DFT results

- TiZrHfN3 (space group Imm2, orthorhombic), -0.75% biaxial strain parallel to (001): DFT (PBEsol) density of states N(E) averaged over approximately EF ± 0.2 eV 0.372 states/eV per atom, strain energy 2.201 meV/atom, mean biaxial stress (tension positive) -4.172 GPa
- MoZrSe4, 2D slab, uniaxial strain εyy = +0.5%, y in-plane and ⊥ shortest lattice vector: DFT (PBEsol) (remark: doubtful: the cell may not be fully relaxed) density of states N(E) averaged over approximately EF ± 0.2 eV 0.568 states/eV per atom, strain energy 0.200 meV/atom, 2D uniaxial stress σ (positive in tension) 0.367 N/m
- IrWO6 (space group P4/mmm, tetragonal), uniaxial [001] strain of +2.4%, laterally clamped: r2SCAN meta-GGA density of states N(E) averaged over approximately EF ± 0.2 eV 0.410 states/eV per atom, strain energy 13.02 meV/atom, σ_uniaxial (tensile > 0) 12.58 GPa
- GaTlCo4Re2 (space group R-3m, rhombohedral): r2SCAN meta-GGA (remark: not the ground state) density of states N(E) averaged over approximately EF ± 0.2 eV 0.927 states/eV per atom, electron spin polarization in an energy window around EF 38.29 %, largest local spin magnetic moment μ_spin 1.469 μB
- Bi3InTe3 (space group R3m, rhombohedral): optB88-vdW (remark: doubtful: the average over energy may be far from the value at the Fermi level itself, and can even change the other way) density of states N(E) averaged over approximately EF ± 0.2 eV 0.434 states/eV per atom
- Zn3Pt4Ge3 (space group P2/m, monoclinic): LDA (VWN) density of states N(E) averaged over approximately EF ± 0.2 eV 0.278 states/eV per atom
- SnNbSe4 (space group P-3m1, trigonal): DFT-LDA density of states N(E) averaged over approximately EF ± 0.2 eV 0.382 states/eV per atom
- MoCoBa2O6 (space group Fm-3m, cubic), +2% biaxial strain parallel to (001): r2SCAN meta-GGA (remark: doubtful: the cells may differ in a second way, such as a distortion that only some of them made, so their differences needn't come from the stated change) density of states N(E) averaged over approximately EF ± 0.2 eV 0.296 states/eV per atom, strain energy -5.357 meV/atom, mean biaxial stress (tension positive) 2.076 GPa
- ordered Hf0.5Ti0.5Si (space group Pmn21, orthorhombic): r2SCAN meta-GGA density of states N(E) averaged over approximately EF ± 0.2 eV 0.248 states/eV per atom
- cadmium phosphide (space group Pn-3m, cubic): DFT (PBE) (remark: doubtful) density of states N(E) averaged over approximately EF ± 0.2 eV 0.109 states/eV per atom
- GaInNSb (space group P3m1, trigonal): DFT (PBE) density of states N(E) averaged over approximately EF ± 0.2 eV 0.275 states/eV per atom
- CdAuPdPt (space group P2/m, monoclinic), +3% biaxial strain in (001), no Poisson relaxation: DFT (PBEsol) density of states N(E) averaged over approximately EF ± 0.2 eV 0.531 states/eV per atom, average vF 5.540 10⁵ m/s, strain energy 32.59 meV/atom, mean biaxial stress (tension positive) 9.992 GPa
- HgNa3 (space group Fm-3m, cubic): DFT-LDA density of states N(E) averaged over approximately EF ± 0.2 eV 0.403 states/eV per atom, average vF 8.263 10⁵ m/s
- PdNi5Sn2 (space group Pmm2), on the lattice of PdAg5Sn2: DFT (PBE) density of states N(E) averaged over approximately EF ± 0.2 eV 1.248 states/eV per atom, electron spin polarization in an energy window around EF -27.13 %, largest local spin magnetic moment μ_spin 0.434 μB
- SrPd2Sb2 (space group P4/nmm): DFT (PBE) density of states N(E) averaged over approximately EF ± 0.2 eV 0.480 states/eV per atom
- hcp titanium, -1.6% biaxial strain parallel to (10-10): DFT (PBEsol) density of states N(E) averaged over approximately EF ± 0.2 eV 1.053 states/eV per atom, average vF 2.642 10⁵ m/s
- Ni2LaGe2 (space group I4/mmm, tetragonal): DFT-LDA density of states N(E) averaged over approximately EF ± 0.2 eV 0.794 states/eV per atom
- ordered Sn0.1Ge0.7Si0.2 (space group R3m, rhombohedral), -1% biaxial strain parallel to (0001): GFN1-xTB (tight binding) density of states N(E) averaged over approximately EF ± 0.2 eV 0.065 states/eV per atom
- ordered W0.5Mo0.5 (space group Cmme, orthorhombic), +1.5% biaxial strain parallel to (001): PW91 density of states N(E) averaged over approximately EF ± 0.2 eV 0.560 states/eV per atom, average vF 7.374 10⁵ m/s
- ordered Ta0.4Nb0.6C (space group Amm2, orthorhombic): DFT (PBE) density of states N(E) averaged over approximately EF ± 0.2 eV 0.835 states/eV per atom
- delta-tungsten mononitride: RPBE density of states N(E) averaged over approximately EF ± 0.2 eV 0.538 states/eV per atom, average vF 6.811 10⁵ m/s
- CoPd (space group C2/m): r2SCAN meta-GGA density of states N(E) averaged over approximately EF ± 0.2 eV 0.886 states/eV per atom, average vF 3.347 10⁵ m/s, electron spin polarization in an energy window around EF -72.58 %, largest local spin magnetic moment μ_spin 2.149 μB [lab value: CoPd (phase not stated): ordered moment 2 μB (for Co, neutron diffraction)]
- CsCl-type SiRu (space group Pm-3m, cubic), +1.6% biaxial strain in (001), no Poisson relaxation: AM05+SOC density of states N(E) averaged over approximately EF ± 0.2 eV 0.122 states/eV per atom, strain energy 13.05 meV/atom, mean biaxial stress (tension positive) 10.38 GPa
- CoTiLa2O6 (space group Fm-3m, cubic): PBEsol+U density of states N(E) averaged over approximately EF ± 0.2 eV 0.467 states/eV per atom, electron spin polarization in an energy window around EF -100 %, largest local spin magnetic moment μ_spin 2.701 μB [lab value: CoTiLa2O6 (P21/c): ordered moment 2.88 μB (for Co, 1.5 K, neutron powder diffraction)]
- SnTaS4, 2D slab: DFT (PBEsol) density of states N(E) averaged over approximately EF ± 0.2 eV 0.418 states/eV per atom
- In3Pd (space group Pm-3m, cubic), in the PdCd3 lattice: DFT (PBEsol) (remark: doubtful) density of states N(E) averaged over approximately EF ± 0.2 eV 0.306 states/eV per atom
- ordered Hf0.5Ti0.5B (space group P21/m, monoclinic): DFT (PBE) density of states N(E) averaged over approximately EF ± 0.2 eV 0.509 states/eV per atom
- SnNbBa2O6 (space group P4/mmm, tetragonal): DFT (PBEsol) (remark: doubtful) density of states N(E) averaged over approximately EF ± 0.2 eV 0.136 states/eV per atom
- Co2Fe3 (space group Fmmm, orthorhombic), +2.25% biaxial strain in (001), no Poisson relaxation: DFT (PBEsol) density of states N(E) averaged over approximately EF ± 0.2 eV 1.088 states/eV per atom, electron spin polarization in an energy window around EF -50.54 %, largest local spin magnetic moment μ_spin 2.501 μB, strain energy 13.57 meV/atom, mean biaxial stress (tension positive) 9.057 GPa
- WTaTi (space group Imma, orthorhombic), ε_[001] = -2.4%, uniaxial: DFT (PBE) density of states N(E) averaged over approximately EF ± 0.2 eV 0.924 states/eV per atom
- MnVAsPb (space group P3m1, trigonal): WC density of states N(E) averaged over approximately EF ± 0.2 eV 0.751 states/eV per atom, average vF 1.784 10⁵ m/s, electron spin polarization in an energy window around EF -36.88 %, largest local spin magnetic moment μ_spin 2.630 μB
- InCd (space group P-6m2, hexagonal): PBEsol+SOC density of states N(E) averaged over approximately EF ± 0.2 eV 0.458 states/eV per atom, average vF 12.51 10⁵ m/s